First-principles data

Compound	Symmetry	Functional	Remark	Highest phonon wavenumber at q = 0 (without LO–TO splitting) [cm^-1]	expt.
AgYS<sub>2</sub>	I4<sub>1</sub>md	r²SCAN+rVV10	without LO-TO splitting	302	-
CuLiSb<sub>2</sub>S<sub>4</sub>	P2<sub>1</sub>/m	r²SCAN+rVV10	without LO-TO splitting	423	-
alpha-zirconium nitride iodide	Pmmn	r²SCAN+D4	without LO-TO splitting	634	-
lithium hydrosulfide (LiSH)	Ama2	r2SCAN	without LO-TO splitting	2659	-
potassium niobate (KNbO<sub>3</sub>)	Amm2	r2SCAN	without LO-TO splitting	603	highest zone-centre phonon 601 cm⁻¹ (orthorhombic perovskite, ceramic, Raman)
Ca<sub>3</sub>CoC<sub>3</sub>N<sub>3</sub>	P6<sub>3</sub>/m	r2SCAN	without LO-TO splitting	1799	-
Bi<sub>5</sub>CsTe<sub>8</sub>	C2/m	r²SCAN+rVV10	without LO-TO splitting	140	-
Ge<sub>2</sub>TeI<sub>2</sub>	R3m	r²SCAN+rVV10	without LO-TO splitting	186	-
GaGeSiP	R3m	r2SCAN	without LO-TO splitting	469	-
Ba<sub>3</sub>K<sub>3</sub>SbP<sub>2</sub>	P-62m	r²SCAN+rVV10	without LO-TO splitting	204	-
Fr<sub>2</sub>GeF<sub>6</sub>	Fm-3m	HSE06	without LO-TO splitting	602	-
chalcopyrite copper aluminum ditelluride	-	r²SCAN+rVV10	without LO-TO splitting	323	-
strontium pyrotantalate (Sr<sub>2</sub>Ta<sub>2</sub>O<sub>7</sub>)	Cmc2<sub>1</sub>	r2SCAN	without LO-TO splitting	877	-
K<sub>4</sub>Po<sub>2</sub>Te	R-3m	r²SCAN+rVV10	without LO-TO splitting	124	-
Cs<sub>2</sub>TeSe<sub>2</sub>	Immm	r2SCAN	without LO-TO splitting	157	-
TiZr<sub>2</sub>GeO<sub>8</sub>	Cmm2	r2SCAN	without LO-TO splitting	802	-